Calculated properties

SrCuIn3 in I4mm, No. 107 by GGA-PBEsol (remark: without LO-TO splitting) -> highest phonon wavenumber at q = 0 (without LO–TO splitting) 195 cm-1
Ti2WP2 in P4/mbm, No. 127 by HSE (remark: without LO-TO splitting) -> highest phonon wavenumber at q = 0 (without LO–TO splitting) 420 cm-1
NbZn2Ge in P4/mmm, No. 123 by PET-MAD-S 1.6 (machine-learned potential) (remark: without LO-TO splitting) -> highest phonon wavenumber at q = 0 (without LO–TO splitting) 237 cm-1
TaSi5Ge6 in C222, No. 21 by PET-OMat-S (machine-learned potential) (remark: without LO-TO splitting) -> highest phonon wavenumber at q = 0 (without LO–TO splitting) 376 cm-1
PbIn2Se2Te2 in I-4m2, No. 119 by MACE-MPA-0 (machine-learned potential) (remark: without LO-TO splitting) -> highest phonon wavenumber at q = 0 (without LO–TO splitting) 198 cm-1
Ti4Fe in I4/m, No. 87 by EAM (force field) (remark: without LO-TO splitting) -> highest phonon wavenumber at q = 0 (without LO–TO splitting) 301 cm-1
C6H6N2O2 in Pna2_1, No. 33, under 2 GPa pressure by r2SCAN+D3(BJ) (remark: without LO-TO splitting) -> highest phonon wavenumber at q = 0 (without LO–TO splitting) 3475 cm-1
Mg2AlVO6 in R3, No. 146 by GGA-PBEsol (remark: without LO-TO splitting) -> highest phonon wavenumber at q = 0 (without LO–TO splitting) 744 cm-1
GdY3Al4O12 in Pm, No. 6 by SevenNet-0 (machine-learned potential) (remark: without LO-TO splitting) -> highest phonon wavenumber at q = 0 (without LO–TO splitting) 700 cm-1
Sc3AgZn2 in P-3m1, No. 164 by PET-OMat-S (machine-learned potential) (remark: without LO-TO splitting) -> highest phonon wavenumber at q = 0 (without LO–TO splitting) 204 cm-1
La2Cr2CSi2 in I4/mmm, No. 139 by HSE (remark: without LO-TO splitting) -> highest phonon wavenumber at q = 0 (without LO–TO splitting) 507 cm-1
uranium borocarbide in Cmcm, No. 63 by PET-OMat-S (machine-learned potential) (remark: without LO-TO splitting) -> highest phonon wavenumber at q = 0 (without LO–TO splitting) 949 cm-1
Hg3Sn2Se2Te3 in C2/m, No. 12 by MACE-MPA-0 (machine-learned potential) (remark: without LO-TO splitting) -> highest phonon wavenumber at q = 0 (without LO–TO splitting) 154 cm-1
NiPd5 in C2/m by MACE-MPA-0 (machine-learned potential) (remark: without LO-TO splitting) -> highest phonon wavenumber at q = 0 (without LO–TO splitting) 219 cm-1
Co2NiGe in P4/mmm by HSEsol (remark: doubtful; without LO-TO splitting) -> highest phonon wavenumber at q = 0 (without LO–TO splitting) 278 cm-1
Bi2InSe4Cl in C2/m, No. 12 by GGA-PBEsol (remark: without LO-TO splitting) -> highest phonon wavenumber at q = 0 (without LO–TO splitting) 184 cm-1
Li2CaMgI6 in R3, No. 146 by r²SCAN (remark: without LO-TO splitting) -> highest phonon wavenumber at q = 0 (without LO–TO splitting) 250 cm-1
Pr2Ru2Al2C in C2/m, No. 12 by PET-OMat-S (machine-learned potential) (remark: without LO-TO splitting) -> highest phonon wavenumber at q = 0 (without LO–TO splitting) 831 cm-1
CaSn2Bi2 in P6_3/mmc, No. 194 by GGA-PBEsol (remark: without LO-TO splitting) -> highest phonon wavenumber at q = 0 (without LO–TO splitting) 157 cm-1
C6Cl4O2 in P2_1/c, No. 14, under 3 GPa pressure by r2SCAN+D3(BJ) (remark: without LO-TO splitting) -> highest phonon wavenumber at q = 0 (without LO–TO splitting) 1717 cm-1; vs measured: C6Cl4O2 (P21/c) at ambient pressure: highest zone-centre phonon = 1690 cm⁻¹ (powder, FTIR absorption)
SrPt2SiGe in I4mm, No. 107 by HSE (remark: without LO-TO splitting) -> highest phonon wavenumber at q = 0 (without LO–TO splitting) 309 cm-1
C2H6O6 in P2_1/c, No. 14, under 1.5 GPa pressure by rVV10 (remark: without LO-TO splitting) -> highest phonon wavenumber at q = 0 (without LO–TO splitting) 3007 cm-1; vs measured: C2H6O6 (P21/c) at ambient pressure: highest zone-centre phonon = 3498 cm⁻¹ (295 K, polarized infrared reflectance)
HfNi6As in P4/mmm, No. 123 by MACE-MPA-0 (machine-learned potential) (remark: without LO-TO splitting) -> highest phonon wavenumber at q = 0 (without LO–TO splitting) 234 cm-1
In2B4PSb5 in Cm by PET-OMat-S (machine-learned potential) (remark: without LO-TO splitting) -> highest phonon wavenumber at q = 0 (without LO–TO splitting) 635 cm-1
TaLi5Zn4 in P4/mmm by MACE-MPA-0 (machine-learned potential) (remark: without LO-TO splitting) -> highest phonon wavenumber at q = 0 (without LO–TO splitting) 291 cm-1
K2NaSbO4 in I-4, No. 82 by GGA-PBEsol (remark: without LO-TO splitting) -> highest phonon wavenumber at q = 0 (without LO–TO splitting) 710 cm-1
Sc4NO3 in Pm-3m, No. 221 by SevenNet-l3i5 (machine-learned potential) (remark: without LO-TO splitting) -> highest phonon wavenumber at q = 0 (without LO–TO splitting) 496 cm-1
La2Pt3Hg3 in Amm2, No. 38 by PET-OMAD-S (machine-learned potential) (remark: without LO-TO splitting) -> highest phonon wavenumber at q = 0 (without LO–TO splitting) 142 cm-1
MgZrAu in P4/nmm, No. 129 by EAM (force field) (remark: without LO-TO splitting) -> highest phonon wavenumber at q = 0 (without LO–TO splitting) 257 cm-1
AgP3O8 in C2/m by GGA-PBEsol (remark: without LO-TO splitting) -> highest phonon wavenumber at q = 0 (without LO–TO splitting) 1249 cm-1
HfScAl in P63/mmc by MACE-MPA-0 (machine-learned potential) (remark: without LO-TO splitting) -> highest phonon wavenumber at q = 0 (without LO–TO splitting) 283 cm-1
TaNbAs2 in Imm2 by DFT-LDA (remark: without LO-TO splitting) -> highest phonon wavenumber at q = 0 (without LO–TO splitting) 278 cm-1